With RPBE, we obtain for HfMoN2 in P-3m1 a Fermi-surface average of v_F of 3.718 10⁵ m/s, a Hill-averaged shear modulus G_H of 178.1 GPa, a VRH-averaged elastic modulus E of 437.4 GPa, a single-crystal elastic constant C11 of 442.8 GPa, a single-crystal elastic constant C12 of 140.4 GPa and a single-crystal elastic constant C13 of 161.3 GPa. Calculations on RePt2Ni in P4/mmm (lattice parameters set to FePt2Ni values) with DFT (PBE) (remark: doubtful) yield a Fermi-surface average of v_F of 3.204 10⁵ m/s. With DFT-LDA, we obtain for L21 Co2FeAl a Fermi-surface average of v_F of 5.881 10⁵ m/s and a max. atomic spin moment m_s of 2.838 μB. As measured, CoFe0.5Al0.5 (Pm-3m) has an ordered moment of 2.68 μB (film, 10 nm, for Fe, 300 K, XMCD sum rules). Calculations on 4H hexagonal metallic silver with DFT (PBE) (remark: doubtful) yield a Fermi-surface average of v_F of 13.06 10⁵ m/s. Calculations on BaPtAl in P-6m2 with DFT (PBEsol) (remark: doubtful) yield a Fermi-surface average of v_F of 3.763 10⁵ m/s. Calculations on TaNbAsP in Imm2 with DFT (PBEsol) yield a Fermi-surface average of v_F of 3.400 10⁵ m/s. With DFT-LDA, we obtain for ordered MnSe0.5Te0.5 in P-6m2 a Fermi-surface average of v_F of 3.333 10⁵ m/s and a max. atomic spin moment m_s of 4.149 μB. Calculations on YHg in Pm-3m with WC yield a Fermi-surface average of v_F of 3.327 10⁵ m/s. With DFT (PBE), we obtain for tantalum(III) nitride in P6_3/mmc (remark: doubtful) a Fermi-surface average of v_F of 4.106 10⁵ m/s. Calculations on ordered Zr0.5Ti0.5Ge in R-3m (+0.8% uniaxial deformation along [0001]) with rev-vdW-DF2 (remark: doubtful) yield a Fermi-surface average of v_F of 3.710 10⁵ m/s. Calculations on alpha-TiAu with WC (remark: doubtful) yield a Fermi-surface average of v_F of 4.237 10⁵ m/s. Calculations on L21 FeCo2Si (+0.5% (001) biaxial strain) with DFT (PBEsol) yield a Fermi-surface average of v_F of 2.660 10⁵ m/s, a max. atomic spin moment m_s of 2.672 μB, a strain-induced change in total energy of 0.273 meV atom⁻¹ and an average in-plane stress (tensile positive) of 1.052 GPa. In the lab, unstrained FeCo2Si (L2_1 full Heusler, Fm-3m) shows an ordered moment of 2.6 μB (for Fe, 300 K, XMCD at L2). Calculations on IrCu2 in P-3m1 (under biaxial strain of -4.5% in the (0001) plane, other dimensions fixed) with DFT (PBE) (remark: doubtful) yield a Fermi-surface average of v_F of 5.321 10⁵ m/s. Calculations on SiGe in P63/mmc with PBE+D2 yield a Fermi-surface average of v_F of 11.77 10⁵ m/s. With DFT (PBE), we obtain for WNb2 in P-3m1 (+1% (0001) biaxial strain) (remark: doubtful) a Fermi-surface average of v_F of 4.752 10⁵ m/s. With DFT (PBEsol), we obtain for Sn2CdIn in Fm-3m (remark: doubtful) a Fermi-surface average of v_F of 8.788 10⁵ m/s. Calculations on ordered Ta0.5Nb0.5C in P4/mmm with DFT (PBEsol) (remark: doubtful) yield a Fermi-surface average of v_F of 8.654 10⁵ m/s. With DFT-LDA, we obtain for PtSe in P4_2/mmc a Fermi-surface average of v_F of 2.252 10⁵ m/s. With DFT (PBE), we obtain for manganese monotelluride in P6_3/mmc (+1.5% (11-20) biaxial strain) a Fermi-surface average of v_F of 3.330 10⁵ m/s and a max. atomic spin moment m_s of 3.845 μB. In experiments on MnTe (P63/mmc), the ordered moment is 4.62 μB (for Mn, at 2 K, by neutron diffraction, on a single crystal). Calculations on AgIn in P3m1 with DFT (PBEsol) yield a Fermi-surface average of v_F of 9.446 10⁵ m/s. With DFT (PBE), we obtain for PtCu3 in Pm-3m (remark: doubtful) a Fermi-surface average of v_F of 5.874 10⁵ m/s. Calculations on rhombohedral elemental antimony in R-3m (at 6 GPa) with DFT (PBEsol) yield a Fermi-surface average of v_F of 6.875 10⁵ m/s. With optB88-vdW, we obtain for gallium(III) antimonide in P4/mmm (remark: doubtful) a Fermi-surface average of v_F of 8.376 10⁵ m/s. Calculations on Ga2HgSn in Cm with DFT (PBE) (remark: doubtful) yield a Fermi-surface average of v_F of 11.37 10⁵ m/s. With RPBE, we obtain for InAlNSb in P3m1 (remark: doubtful) a Fermi-surface average of v_F of 4.125 10⁵ m/s. With optB88-vdW, we obtain for palladium disulfide in P-3m1 (at 3 GPa) (remark: doubtful) a Fermi-surface average of v_F of 4.417 10⁵ m/s. Calculations on Au3Sn in Pm-3m with DFT (r2SCAN) (remark: doubtful) yield a Fermi-surface average of v_F of 9.288 10⁵ m/s. Calculations on tantalum(IV) carbide in P6_3/mmc with DFT (PBE) (remark: doubtful) yield a Fermi-surface average of v_F of 5.903 10⁵ m/s. Calculations on InVNAs in P3m1 with DFT (PBE) (remark: doubtful) yield a Fermi-surface average of v_F of 4.779 10⁵ m/s and a max. atomic spin moment m_s of 0.869 μB. Calculations on ordered MnS0.5Te0.5 in R-3m with WC yield a Fermi-surface average of v_F of 2.307 10⁵ m/s and a max. atomic spin moment m_s of 3.662 μB. With LDA (VWN), we obtain for TiNb in Pmmn (remark: doubtful) a Fermi-surface average of v_F of 2.804 10⁵ m/s. Calculations on Ru3Rh in Pmm2 with DFT (PBEsol) (remark: doubtful) yield a Fermi-surface average of v_F of 4.720 10⁵ m/s.